Simulation summary

| Formula | Space group | Case | Functional | Remark | Result | experimental value |
|---|---|---|---|---|---|---|
| GaAlAsSb | P3m1 | - | AM05 | - | Voigt–Reuss–Hill shear modulus 35.23 GPa; VRH-averaged elastic modulus E 88.39 GPa; elastic stiffness coefficient c11 112.6 GPa; elastic stiffness coefficient c12 39.02 GPa; elastic stiffness coefficient c13 27.38 GPa | - |
| B1 magnesium sulfide | - | - | GGA-PBE | - | computed lowest direct band-gap energy E_dir 3.772 eV | - |
| Au3CsO2 | #164 | - | GGA-PBE | - | mh* (harmonic average over directions) 0.646 mₑ; Voigt–Reuss–Hill shear modulus 2.11 GPa; VRH-averaged elastic modulus E 5.88 GPa; elastic stiffness coefficient c11 19.51 GPa; elastic stiffness coefficient c12 11.21 GPa; elastic stiffness coefficient c13 4.79 GPa | - |
| ReTe2 (rhenium ditelluride) | - | two-dimensional crystal | GGA-PBE | - | density of states within about 0.2 eV of the Fermi energy 0.722 states/eV per atom | - |
| Ca2O6TiZr | #225 | - | r²SCAN | - | computed band-gap energy 3.0 eV | - |
| tetragonal PbTiO3 | P4mm | - | vdW-DF | doubtful: it relaxed to a cell whose proportions differ from the given one's by over 8% | average volume per atom 15 Å^3/atom | volume = 12.67 Å³/atom (158 K, diffraction) |
| MnV2O6 (manganese metavanadate) | #12 | at 4 GPa | GGA-PBE | - | magnetic moment 0.6 Bohr magnetons per atom | - |
| AgIn | #6 | - | r²SCAN | - | shortest center-to-vertex distance in the In coordination polyhedron 2.865 Å; largest In–ligand distance in the first coordination shell 4.039 Å | - |